Simulation summary

Formula  Symmetry  experiment  Theory  Energy of formation [eV/atom]
H4LiPd2  No. 63  -  r²SCAN  -0.22
GaMnS4Sc  No. 62  -  r²SCAN  -1.40
Ni2Te2Ti  No. 164  -  PBEsol  -0.48
As4CuScSi2  No. 82  -  r²SCAN  -0.32
KMg2O12Pb2V3  No. 142  -  r2SCAN+U  -2.41
stannite Ag2Se4SiZn  -  -  HSEsol  -0.46
Ag4Mn3O8  No. 166  -  r2SCAN+U  -1.17
CsSr10SnSb9  Iba2  -  r2SCAN+rVV10  -1.12
As2Be3Se2Si  No. 26  -  r2SCAN+rVV10  -0.60
CaSiZn  No. 194  -  r²SCAN  -0.53
Mg3HgTe4  P-43m  -  HSEsol  -0.82
MgI2  Ibam  MgI2 (P-3m1): formation enthalpy = -364.1 kJ/mol (quoted from a thermochemical compilation)  HSE06+D3  -1.10